BaPb2 in P-3m1 by vdW-DF2 -> bulk modulus 25 GPa
OsN₂ in Pnnm, orthorhombic by DFT-PBEsol -> bulk modulus 395 GPa [experiment: bulk modulus = 358 GPa (synchrotron XRD in diamond-anvil cell)]
Hf₃Zr₃PtPd in R3̄, rhombohedral, (2,2) superlattice by PET-OMat-S (machine-learned potential) -> bulk modulus 117 GPa
Ca₂MoWO₈ in I4̄, tetragonal, (1,1) superlattice by PET-OMat-S (machine-learned potential) -> bulk modulus 73 GPa
ScInN₂ in Pmm2, orthorhombic, (3,3) superlattice by DFT-r2SCAN -> bulk modulus 144 GPa
CoAlGe in P4/nmm, tetragonal by PET-OMat-S (machine-learned potential) -> bulk modulus 120 GPa